Computed values

WMoC2 (space group Pmm2), -1.6% uniaxial strain along [010] | DFT (r2SCAN) | lattice parameter a: 2.837 Å | unit cell dimension b: 2.869 Å | unit cell dimension c: 5.076 Å | calculated density: 12.21 g/cm³ | mean NN distance: 2.190 Å | shortest bond length from W to its first coordination sphere: 2.188 Å
ordered Si0.5Ge0.125Sn0.375 (space group R3m, #160) | DFT (PBEsol) | lattice parameter a: 4.124 Å | unit cell dimension c: 41.18 Å | calculated density: 4.445 g/cm³ | mean NN distance: 2.489 Å | shortest bond length from Si to its first coordination sphere: 2.353 Å | largest Si–ligand distance in the first coordination shell: 2.586 Å
ZrSnSe4 (space group P-3m1, #164), (0001) biaxial strain, ε = -2% | r2SCAN+D3(BJ) | lattice parameter a: 3.729 Å | unit cell dimension c: 12.53 Å | calculated density: 5.785 g/cm³ | mean NN distance: 2.682 Å | shortest bond length from Se to its first coordination sphere: 2.678 Å | largest Se–ligand distance in the first coordination shell: 2.685 Å
Pb2ZrTiO6 (lead zirconate titanate 50/50) (space group Pmm2, #25) | DFT (PBEsol) | lattice parameter a: 4.008 Å | unit cell dimension b: 7.934 Å | unit cell dimension c: 4.274 Å | calculated density: 7.937 g/cm³ | mean NN distance: 2.033 Å | minimum distance from Pb to any other atom: 2.469 Å
BN (boron nitride), atomically thin sheet | DFT (PBE) | lattice parameter a: 2.513 Å | mean NN distance: 1.451 Å | geometric thickness (center to center of the outermost atoms): 0.000 Å
V2AgO4 (space group Pmma, #51) | PBE+U | lattice parameter a: 12.62 Å | unit cell dimension b: 3.067 Å | unit cell dimension c: 5.204 Å
Ru2GaP (space group P2_1, #4), uniaxial strain ∥ [001]: -2% | DFT (PBEsol) | lattice parameter a: 4.757 Å | unit cell dimension b: 4.792 Å | unit cell dimension c: 4.708 Å | calculated density: 9.395 g/cm³ | mean NN distance: 2.335 Å | shortest bond length from Ru to its first coordination sphere: 2.292 Å
NbReS2Te2 (space group P-6m2, #187) | PBE+D3(BJ) | lattice parameter a: 3.373 Å | unit cell dimension c: 12.83 Å | calculated density: 7.863 g/cm³ | mean NN distance: 2.596 Å | shortest bond length from Re to its first coordination sphere: 2.413 Å | largest Re–ligand distance in the first coordination shell: 2.413 Å
ordered Zr0.25Ti0.75O2 (space group C222, #21) | DFT (PBE) | lattice parameter a: 5.448 Å | unit cell dimension b: 10.03 Å | unit cell dimension c: 5.456 Å | calculated density: 4.042 g/cm³ | mean NN distance: 1.956 Å
ordered Ga0.5Al0.5Sb (space group R3m, #160) | DFT (PBE) | lattice parameter a: 4.403 Å | unit cell dimension c: 21.56 Å | calculated density: 4.683 g/cm³ | mean NN distance: 2.695 Å
1T-hafnium(IV) selenide (space group P-3m1, #164), uniaxial strain ∥ [11-20]: +1.6% | PBE+D3(BJ) | lattice parameter a: 3.719 Å | unit cell dimension c: 6.065 Å | calculated density: 7.617 g/cm³ | mean NN distance: 2.663 Å | shortest bond length from Hf to its first coordination sphere: 2.663 Å | largest Hf–ligand distance in the first coordination shell: 2.675 Å [observed: unstrained HfSe2 (P-3m1): a = 3.742, c = 6.16 Å, density 7.46 g/cm³]
MnP-type nickel monosilicide (space group Pnma, #62), (001) biaxial strain, ε = -1% | DFT (PBE) | lattice parameter a: 5.145 Å | unit cell dimension b: 3.305 Å | unit cell dimension c: 5.688 Å | calculated density: 5.960 g/cm³ | mean NN distance: 2.280 Å | shortest bond length from Ni to its first coordination sphere: 2.280 Å [observed: NiSi (Pnma): a = 5.182, b = 3.334, c = 5.619 Å (powder X-ray diffraction, on the paper's own axes); unstrained NiSi (B31 (MnP type), Pnma): density 5.86 g/cm³]
Li2MnF6 (space group P-3m1) | DFT (PBEsol) | lattice parameter a: 8.496 Å | unit cell dimension c: 4.379 Å | calculated density: 3.326 g/cm³ | mean NN distance: 1.854 Å | shortest bond length from Li to its first coordination sphere: 1.979 Å | largest Li–ligand distance in the first coordination shell: 2.082 Å [observed: a = 8.42, c = 4.59 Å (diffraction)]
tetragonal rutile stannic oxide | DFT (PBEsol) | lattice parameter a: 4.773 Å | unit cell dimension c: 3.217 Å | calculated density: 6.830 g/cm³ | mean NN distance: 2.067 Å [observed: a = 4.737, c = 3.185 Å (tetragonal), density 6.95 g/cm³ (cassiterite, single crystal)]
In4AlP4Sb (space group Cm, #8) | DFT (PBE) | lattice parameter a: 22.06 Å | unit cell dimension b: 4.229 Å | unit cell dimension c: 5.991 Å | calculated density: 4.511 g/cm³ | mean NN distance: 2.536 Å | angle β between the conventional lattice vectors a and c: 105.4 degrees
CdMn2SiO6 (space group P-3m1, #164) | DFT (PBEsol) (remark: not the ground state) | lattice parameter a: 3.442 Å | unit cell dimension c: 10.56 Å | calculated density: 5.309 g/cm³ | mean NN distance: 1.882 Å